When Hf3NiSi4 [Pm] (+0.75% equibiaxial strain in (010)) is calculated with DFT (PBEsol), the lattice parameter along the a axis is 5.121 Å, the cell length b is 3.745 Å, the c is 6.756 Å, the mass per unit volume is 9.216 g/cc, the ⟨dNN⟩ is 2.470 Å and the distance from hafnium to the closest atom in its first coordination shell is 2.614 Å.

We ran DFT (PBE) on La2Co2AlB2 [C2/c] and found that its lattice parameter along the a axis is 15.89 Å, its cell length b is 6.288 Å, its c is 9.514 Å and its ∠(a, c) of the conventional cell is 107.1 degrees.

We ran DFT (PBEsol) on AlAs4Ga6P3 [R3m] ([11-20] axis strained uniaxially by +1.5%) and found that its lattice parameter along the a axis is 3.938 Å, its c is 67.36 Å, its mass per unit volume is 4.571 g/cc, its ⟨dNN⟩ is 2.396 Å, its distance from gallium to the closest atom in its first coordination shell is 2.356 Å and its longest center-to-vertex distance in the Ga coordination polyhedron is 2.450 Å.

When Ca2O6SnZr [Fm-3m] (under an applied pressure of 5 GPa) is calculated with DFT (PBEsol), the lattice parameter along the a axis is 8.038 Å, the mass per unit volume is 4.938 g/cc, the ⟨dNN⟩ is 2.169 Å, the distance from zirconium to the closest atom in its first coordination shell is 2.021 Å, the longest center-to-vertex distance in the Zr coordination polyhedron is 2.021 Å and the dilatation ΔV/V is -2.795 %.

When SnSi2CGe2 [Cm] is calculated with DFT (PBE), the lattice parameter along the a axis is 12.68 Å, the cell length b is 3.681 Å, the c is 5.454 Å, the mass per unit volume is 4.766 g/cc, the ⟨dNN⟩ is 2.152 Å and the ∠(a, c) of the conventional cell is 114.6 degrees.

We ran DFT (PBEsol) on CuAlTe2 (copper aluminum telluride) [R-3m] and found that its lattice parameter along the a axis is 3.955 Å, its c is 19.25 Å, its mass per unit volume is 6.605 g/cc and its ⟨dNN⟩ is 2.776 Å. In the lab, CuAlTe2 (chalcopyrite, I-42d) shows a density of 5.5 g/cm³.

When black arsenic ([001] axis strained uniaxially by +1.5%) is calculated with PBE+D3(BJ), the lattice parameter along the a axis is 3.730 Å, the cell length b is 10.81 Å, the c is 4.343 Å, the mass per unit volume is 5.681 g/cc, the ⟨dNN⟩ is 2.489 Å and the distance from arsenic to the closest atom in its first coordination shell is 2.489 Å. Measurements on As (orthorhombic black-phosphorus type, Cmce) find a = 3.64, b = 11.09, c = 4.46 Å (X-ray diffraction, on the paper's own axes). Measurements on unstrained As (arsenolamprite (orthorhombic, black phosphorus type), Cmce) find a density of 5.577 g/cm³ (calculated from X-ray cell, natural mineral).

We ran DFT (PBE) on ordered Mg0.5Zn0.5Al2O4 [F-43m] and found that its lattice parameter along the a axis is 8.172 Å, its mass per unit volume is 3.963 g/cc, its ⟨dNN⟩ is 1.939 Å, its distance from magnesium to the closest atom in its first coordination shell is 1.962 Å and its longest center-to-vertex distance in the Mg coordination polyhedron is 1.962 Å.

When ordered NiGe0.5Si0.5 [Pmc2_1] (+2.4% equibiaxial strain in (001)) is calculated with DFT (PBEsol), the lattice parameter along the a axis is 3.510 Å, the cell length b is 5.763 Å, the c is 5.078 Å, the mass per unit volume is 7.052 g/cc, the ⟨dNN⟩ is 2.304 Å and the distance from nickel to the closest atom in its first coordination shell is 2.280 Å.

We ran DFT (PBEsol) on NbSi6Ta2 [C222] and found that its lattice parameter along the a axis is 4.765 Å, its cell length b is 8.256 Å, its c is 6.560 Å, its mass per unit volume is 8.021 g/cc, its ⟨dNN⟩ is 2.566 Å and its distance from niobium to the closest atom in its first coordination shell is 2.595 Å.

When rock-salt scandium mononitride is calculated with DFT (PBE), the lattice parameter along the a axis is 4.510 Å, the mass per unit volume is 4.269 g/cc, the ⟨dNN⟩ is 2.255 Å and the minimum nearest-neighbour distance for Sc is 2.255 Å. Measurements on it find a = 4.509 Å (diffraction) and a density of 4.2 g/cm³.

When Ba2CrP2O9 [P21/m] is calculated with PBE+U, the lattice parameter along the a axis is 8.468 Å, the cell length b is 5.760 Å, the c is 9.321 Å and the ∠(a, c) of the conventional cell is 116.5 degrees.

When GeNi3PtSi3 [Pm] (+1% equibiaxial strain in (001)) is calculated with DFT (PBEsol), the lattice parameter along the a axis is 5.321 Å, the cell length b is 3.457 Å, the c is 5.687 Å, the mass per unit volume is 8.383 g/cc, the ⟨dNN⟩ is 2.326 Å and the distance from nickel to the closest atom in its first coordination shell is 2.247 Å.

When Cl3Cs2F3GaTl [R3m] is calculated with DFT (PBE), the lattice parameter along the a axis is 7.182 Å, the c is 17.82 Å, the mass per unit volume is 4.400 g/cc and the ⟨dNN⟩ is 2.611 Å.

When TaNb3Co8 [R3m] is calculated with DFT (PBE), the lattice parameter along the a axis is 4.752 Å, the c is 23.27 Å, the mass per unit volume is 10.19 g/cc, the ⟨dNN⟩ is 2.499 Å, the distance from cobalt to the closest atom in its first coordination shell is 2.363 Å and the longest center-to-vertex distance in the Co coordination polyhedron is 2.389 Å.

We ran PBE+U on Gd4Rh9Si5 [R-3m] and found that its lattice parameter along the a axis is 5.559 Å and its c is 33.84 Å.

We ran DFT (PBE) on AlCr2Sn2 [Cmce] and found that its lattice parameter along the a axis is 5.640 Å, its cell length b is 18.47 Å and its c is 6.729 Å.

When GaInS3 [R-3] ([0001] axis strained uniaxially by -0.75%) is calculated with DFT (PBE), the lattice parameter along the a axis is 6.434 Å, the c is 17.31 Å, the mass per unit volume is 4.507 g/cc, the ⟨dNN⟩ is 2.470 Å, the distance from sulfur to the closest atom in its first coordination shell is 2.446 Å and the longest center-to-vertex distance in the S coordination polyhedron is 2.755 Å.

We ran PBE+U on Cu3Ni9O16 [P-4m2] and found that its lattice parameter along the a axis is 5.854 Å and its c is 8.274 Å.

When CsRb [P4/mmm] (-1.2% biaxial strain in the (001) plane) is calculated with DFT (PBE) (remark: doubtful), the lattice parameter along the a axis is 5.599 Å, the c is 6.446 Å and the longest center-to-vertex distance in the Cs coordination polyhedron is 6.446 Å.

When ordered CdS0.5Se0.5 [P-4m2] is calculated with DFT (PBEsol), the lattice parameter along the a axis is 4.215 Å, the c is 5.960 Å, the mass per unit volume is 5.267 g/cc, the ⟨dNN⟩ is 2.561 Å, the distance from cadmium to the closest atom in its first coordination shell is 2.540 Å and the longest center-to-vertex distance in the Cd coordination polyhedron is 2.624 Å.

When AlBi2O6Sc [R3] is calculated with DFT (PBE), the lattice parameter along the a axis is 5.603 Å, the c is 14.07 Å, the mass per unit volume is 7.630 g/cc and the ⟨dNN⟩ is 2.036 Å.

When AlLa2O6Sc [P4/mmm] (under an applied pressure of 5 GPa) is calculated with r2SCAN meta-GGA, the lattice parameter along the a axis is 3.916 Å, the c is 7.699 Å, the mass per unit volume is 6.269 g/cc, the ⟨dNN⟩ is 2.059 Å, the distance from lanthanum to the closest atom in its first coordination shell is 2.701 Å and the longest center-to-vertex distance in the La coordination polyhedron is 2.791 Å.

We ran DFT (PBE) on NbNi2Sc [Pm] ([001] axis strained uniaxially by +3%) and found that its lattice parameter along the a axis is 3.062 Å, its cell length b is 4.118 Å, its c is 5.240 Å, its mass per unit volume is 6.856 g/cc, its ⟨dNN⟩ is 2.598 Å and its distance from nickel to the closest atom in its first coordination shell is 2.586 Å.

We ran PBE+D3(BJ) on ordered W0.5Mo0.5Se0.25Te1.75 [Pm] (+2% equibiaxial strain in (001)) and found that its lattice parameter along the a axis is 6.400 Å, its cell length b is 3.516 Å, its c is 13.12 Å, its mass per unit volume is 8.659 g/cc, its ⟨dNN⟩ is 2.697 Å and its distance from molybdenum to the closest atom in its first coordination shell is 2.542 Å.

When Al2BrP [R-3m] (under an applied pressure of 0.5 GPa) is calculated with DFT (PBE), the lattice parameter along the a axis is 3.772 Å, the c is 20.00 Å, the mass per unit volume is 3.333 g/cc, the ⟨dNN⟩ is 2.646 Å, the distance from aluminum to the closest atom in its first coordination shell is 2.533 Å and the longest center-to-vertex distance in the Al coordination polyhedron is 2.533 Å.

When ordered Cd0.5Zn0.5WO4 [P2] (-3% equibiaxial strain in (001)) is calculated with DFT (PBEsol), the lattice parameter along the a axis is 4.693 Å, the cell length b is 5.668 Å, the c is 5.141 Å, the mass per unit volume is 8.182 g/cc, the ⟨dNN⟩ is 1.890 Å and the distance from oxygen to the closest atom in its first coordination shell is 1.794 Å.

We ran DFT (PBE) on CaO2OsS [P4/mmm] and found that its lattice parameter along the a axis is 3.845 Å, its c is 5.305 Å, its mass per unit volume is 6.233 g/cc and its ⟨dNN⟩ is 2.228 Å.

We ran PBE+D3(BJ) on Ta2Mo2S5Se3 [Pm] (-0.5% biaxial strain in the (001) plane) and found that its lattice parameter along the a axis is 5.644 Å, its cell length b is 3.261 Å, its c is 12.27 Å, its mass per unit volume is 6.995 g/cc, its ⟨dNN⟩ is 2.452 Å and its distance from molybdenum to the closest atom in its first coordination shell is 2.414 Å.

We ran r2SCAN meta-GGA on CrPTi [P-62m] (under an applied pressure of 10 GPa) and found that its lattice parameter along the a axis is 6.301 Å, its c is 3.175 Å, its mass per unit volume is 5.970 g/cc, its ⟨dNN⟩ is 2.363 Å, its distance from phosphorus to the closest atom in its first coordination shell is 2.258 Å and its longest center-to-vertex distance in the P coordination polyhedron is 2.488 Å. In the lab, CrPTi (P-62m) at ambient pressure shows a = 6.4, c = 3.29 Å (diffraction).

When Fe3Pt3ScTa [P-4m2] is calculated with DFT (PBE), the lattice parameter along the a axis is 3.848 Å, the c is 7.941 Å, the mass per unit volume is 13.82 g/cc, the ⟨dNN⟩ is 2.692 Å, the distance from scandium to the closest atom in its first coordination shell is 2.721 Å and the longest center-to-vertex distance in the Sc coordination polyhedron is 2.860 Å.

We ran PBE+U on CCr10Ga3Gd [Fmm2] and found that its lattice parameter along the a axis is 11.98 Å, its cell length b is 12.14 Å and its c is 11.32 Å.